Calculated properties

Compound & Space group & Functional & Remark & Result & experimental value \\
\hline
Mn4As3 & C2/m & r2SCAN & the magnetic order is undecided & largest atomic moment 4.00 μB; magnetisation 0.41 T; size of the spin polarisation at Fermi level 26 %; lead of parallel spins over the best other order -79 meV per magnetic atom & - \\
K3Ta4O12 & Im-3m & r2SCAN & the magnetic order is undecided & largest atomic moment 0.09 μB; magnetisation 0.05 T; size of the spin polarisation at Fermi level 77 %; lead of parallel spins over the best other order 1 meV per magnetic atom & - \\
orthorhombic perovskite CaRuO3 & - & r2SCAN & - & largest atomic moment 1.13 μB; magnetisation 0.41 T; size of the spin polarisation at Fermi level 100 %; lead of parallel spins over the best other order 35.7 meV per magnetic atom & - \\
BaMn2Ge2 & I4/mmm & r2SCAN & - & largest atomic moment 3.93 μB; magnetisation 0.00 T; size of the spin polarisation at Fermi level 0.00 %; lead of parallel spins over the best other order -92 meV per magnetic atom & ordered moment = 3.66 μB (for Mn, 2 K, neutron powder diffraction) \\
CoHF3 & P21/c & r2SCAN+U & - & largest atomic moment 2.64 μB; magnetisation 0.00 T; lead of parallel spins over the best other order -5 meV per magnetic atom & - \\
CdMnAl4Se8 & P-4 & r2SCAN & - & largest atomic moment 4.34 μB; magnetisation 0.00 T; lead of parallel spins over the best other order -3 meV per magnetic atom & - \\
LiTi2Cl6 & P-31m & r2SCAN+rVV10 & the magnetic order is undecided & largest atomic moment 1.15 μB; magnetisation 0.18 T; lead of parallel spins over the best other order 0.0 meV per magnetic atom & - \\
Ca4Ir3O10 & P21/c & r2SCAN & the magnetic order is undecided & largest atomic moment 0.16 μB; magnetisation 0.05 T; size of the spin polarisation at Fermi level 89 % & - \\
spinel Ni3O4 & - & r2SCAN & - & largest atomic moment 1.70 μB; magnetisation 0.00 T; size of the spin polarisation at Fermi level 100 %; lead of parallel spins over the best other order -279 meV per magnetic atom & - \\
NiAs-type VP & - & r2SCAN & - & largest atomic moment 1.14 μB; magnetisation 0.00 T; size of the spin polarisation at Fermi level 0.00 %; lead of parallel spins over the best other order -60.9 meV per magnetic atom & - \\
Cr3Si & Pm-3n & r2SCAN & - & largest atomic moment 1.01 μB; magnetisation 0.00 T; size of the spin polarisation at Fermi level 0.00 %; lead of parallel spins over the best other order -8 meV per magnetic atom & - \\
Mn3CoSi4 & R3 & r2SCAN & - & largest atomic moment 2.11 μB; magnetisation 0.79 T; size of the spin polarisation at Fermi level 57 %; lead of parallel spins over the best other order 34 meV per magnetic atom & - \\